At the r²SCAN level, IrSn2 (space group Fm-3m) (no spin) shows a volume of 21.5 Å³ per atom. When IrSn2 (Fm-3m) is measured, the volume is 21.22 Å³/atom (diffraction).